| formula | symmetry | system | functional | remark | result | expt. |
|---|---|---|---|---|---|---|
| hexagonal CdSe | - | - | DFT (LDA) | - | lattice parameter a 4.241 Å; unit cell dimension c 6.932 Å; mass density 5.888 g/cm3; average nearest-neighbor distance 2.597 Å; min. Cd–1NN distance 2.597 Å; longest Cd bond length in the first coordination shell 2.601 Å | a = 4.3, c = 7.02 Å (hexagonal, single crystal), density = 5.74 g/cm³ (300 K) |
| InAlO3 | R32, #155 | - | MACE-MPA-0+D3(BJ) (machine-learned potential) | - | arithmetic mean of the Voigt and Reuss shear moduli 89.65 GPa; aggregate Young's modulus Y (VRH) 233.1 GPa; stiffness matrix element C11 345.8 GPa; stiffness matrix element C12 163.9 GPa; stiffness matrix element C13 116.6 GPa; stiffness matrix element C33 283.3 GPa | - |
| Mo2FeB2 | P4/mbm | +1% uniaxial strain along [100] | DFT (PBEsol) | - | average DOS within approximately ±0.2 eV of the Fermi level 0.539 states/eV per atom; spin polarisation near the Fermi level -32.21 %; maximum local spin moment 1.607 μ_B; strain energy 1.056 meV atom⁻¹; σ (uniaxial, tension positive) 3.315 GPa | - |
| wurtzite GaN | P63mc | - | HSE06+D3(BJ)-ATM | - | calculated E_gap 2.9 eV | band gap = 3.4 eV (hexagonal) |
| Zr4Ge3Sn | P3m1, #156 | - | PET-MAD-S 1.6 (machine-learned potential) | without LO-TO splitting | highest phonon wavenumber at q = 0 (without LO–TO splitting) 244 cm-1 | - |
| BaNa2S2 | P-3m1, #164 | - | DFT (PBEsol) | - | stiffness matrix element C13 25.35 GPa; stiffness matrix element C33 57.86 GPa; stiffness matrix element C44 24.81 GPa; isotropic Poisson ratio (VRH) 0.257; isotropic aggregate VP 4.601 km/s; polycrystalline transverse sound velocity 2.631 km/s | - |
| In3Ag5O4 | C2/m, #12 | - | DFT (PBE) | - | Ag-site bond length averaged over the 2 nearest neighbours 2.092 Å | - |
| ZnHfO3 | R3c, #161 | - | MACE-MPA-0 (machine-learned potential) | doubtful | average volume per atom 12 Å3/atom | - |
| ReCl6 | R-3, #148 | -1% [0001] uniaxial strain | rev-vdW-DF2 | - | average DOS within approximately ±0.2 eV of the Fermi level 0.623 states/eV per atom; spin polarisation near the Fermi level 69.01 %; maximum local spin moment 0.772 μ_B; strain energy 0.428 meV atom⁻¹; σ (uniaxial, tension positive) -0.387 GPa | - |
| WMoCo6 | P-6m2, #187 | at 20 GPa | DFT (PBE) | - | magnetic moment per atom 0.2 μ_B/atom | - |
| ZrVS4 | P-6m2, #187 | -0.5% isotropic strain within the (0001) plane | DFT (r2SCAN) | - | magnetic moment per atom 0.2 μ_B/atom | - |
| BaScInSi2 | Cmmm, #65 | +1.2% isotropic strain within the (001) plane | DFT (PBE) | - | average DOS within approximately ±0.2 eV of the Fermi level 0.496 states/eV per atom; average in-plane stress (tensile positive) 0.593 GPa | - |
| ZrMoN2 | P-3m1, #164 | - | PET-OMat-S (machine-learned potential) | - | E_f -0.9 eV atom⁻¹ | - |
| Ga2CS | P3m1, #156 | - | PET-OMAD-S (machine-learned potential) | - | bulk modulus B 90 GPa | - |
| BeO | F-43m, #216 | (111)-plane biaxial strain: +1.6%, cell clamped out of plane | DFT (PBE) | - | strain energy 5.637 meV atom⁻¹; average in-plane stress (tensile positive) 8.251 GPa | - |
| LaLuAl2O6 | Imm2, #44 | - | DFT (r2SCAN) | doubtful: it includes the strain energy of another functional's geometry | E_f -3.7 eV atom⁻¹ | - |
| NbN | P63mc, #186 | - | MACE-MPA-0 (machine-learned potential) | - | average volume per atom 13 Å3/atom | NbN (Fm-3m): volume = 10.52 Å³/atom (diffraction) |
| BaSrTi2O6 | Imm2, #44 | - | DFT (PBE) | - | lattice parameter a 5.694 Å; b 7.924 Å; unit cell dimension c 5.732 Å; mass density 5.351 g/cm3; average nearest-neighbor distance 2.061 Å | - |
| ScInGaAlS6 | R3, #146 | - | GW (G₀W₀@PBE) | - | calculated E_gap 2.6 eV | - |
| InGa3Se3S | P3m1, #156 | - | HSE06@PBE | - | calculated E_gap 1.4 eV | - |
| MgZnTe2 | P3m1, #156 | - | DFT (LDA) | - | mass density 4.819 g/cm3; average nearest-neighbor distance 2.651 Å; lattice parameter a 4.353 Å; unit cell dimension c 28.97 Å; Te-site bond length averaged over the 4 nearest neighbours 2.684 Å | - |
| MnC2O6 | P21/c, #14 | +2.4% isotropic strain within the (001) plane | PBE+D3(BJ) | - | magnetic moment per atom 0.3 μ_B/atom | - |
| CuInBr4 | C2/m | - | DFT (LDA) | doubtful | me* 0.33 m0 | - |
| SnGe3Se3Te | Pm, #6 | - | B3LYP | - | calculated E_gap 1.2 eV | - |
| Sr2HfRuO6 | P4/mbm | -2% biaxial strain in the (001) plane | DFT (r2SCAN) | - | average DOS within approximately ±0.4 eV of the Fermi level 0.334 states/eV per atom; strain energy 12.26 meV atom⁻¹; average in-plane stress (tensile positive) -7.875 GPa | - |
| cubic perovskite LaAlO3 | - | - | DFT (PBEsol) | - | lattice parameter a 3.776 Å; mass density 6.599 g/cm3; average nearest-neighbor distance 2.044 Å; shortest Al nearest-neighbor distance 1.888 Å | a = 3.792 Å (cubic, cubic cell); LaAlO3 (perovskite, R-3c): density = 6.532 g/cm³ (from unit-cell volume) |
| GeSi2O6 | C222 | -0.8% biaxial strain in the (001) plane | HSE06@PBE | - | calculated E_gap 6.6 eV | - |
| Ca2YInTe5 | P21, #4 | - | HSE06@PBE | - | calculated E_gap 1.5 eV | - |
| HfZr4N5 | I4/m, #87 | - | revPBE | - | E_f -1.8 eV atom⁻¹ | - |
| ZrSnSe4 | P-3m1, #164 | - | PBE+D3(BJ) | - | average volume per atom 25 Å3/atom | - |
| GaAl3Sb4 | P-4m2, #115 | - | GW (G₀W₀@PBE) | - | calculated lowest direct bandgap 1.519 eV | - |
| HfTiNb2C2N2 | P3m1 | +1% uniaxial strain along [11-20] | DFT (LDA) | - | average volume per atom 11 Å3/atom | - |